formula & symmetry & case & method & remark & result & experiment \\
\hline
TaVH3 & Cmme & compare: mixture & PBE & - & DFT-PBE atomic volume 8.05 Å³ per atom; formation energy ΔE$_{f}$ at the Perdew–Burke–Ernzerhof level -0.130 eV per atom; maximum atomic magnetic moment (PBE) 0.00 μ_B & - \\
CaNiN & P4/mmm & compare: structure & PBE & - & DFT-PBE atomic volume 15.13 Å³ per atom; formation energy ΔE$_{f}$ at the Perdew–Burke–Ernzerhof level -0.633 eV per atom & CaNiN (P42/mmc): volume = 14.98 Å³/atom (diffraction) \\
MgNi2Sn & Fm-3m & compare: unasked & PBE & - & DFT-PBE atomic volume 14.76 Å³ per atom; formation energy ΔE$_{f}$ at the Perdew–Burke–Ernzerhof level -0.267 eV per atom & volume = 14.17 Å³/atom (diffraction) \\
Ti$_{4}$O$_{5}$ & No. 87 & compare: mixture & PBE & - & DFT-PBE atomic volume 10.19 Å³ per atom; formation energy ΔE$_{f}$ at the Perdew–Burke–Ernzerhof level -2.697 eV per atom & - \\
CaGa3 & Pm-3m & compare: mixture & PBE & - & DFT-PBE atomic volume 20.51 Å³ per atom; formation energy ΔE$_{f}$ at the Perdew–Burke–Ernzerhof level -0.309 eV per atom & - \\
Hf2PdH2 & I4/mmm & compare: mixture & PBE & - & DFT-PBE atomic volume 12.68 Å³ per atom; formation energy ΔE$_{f}$ at the Perdew–Burke–Ernzerhof level -0.518 eV per atom & - \\
Li$_{2}$TmTl$_{5}$ & No. 123 & compare: mixture & PBE & 4f levels left out & DFT-PBE atomic volume 24.36 Å³ per atom; formation energy ΔE$_{f}$ at the Perdew–Burke–Ernzerhof level -0.177 eV per atom & - \\